NaH (Fm-3m) by DFT (r2SCAN) → cell volume per atom 13.8 Å³ per atom [experiment: volume 14.53 Å³/atom (diffraction)]
CuNbTe2 (#186) by r²SCAN+rVV10 → cell volume per atom 22.9 Å³ per atom
Hf2NiN (Cmcm) by DFT (r2SCAN) → cell volume per atom 13.9 Å³ per atom
MgPdIn (Pm) by r²SCAN+rVV10 → cell volume per atom 20.4 Å³ per atom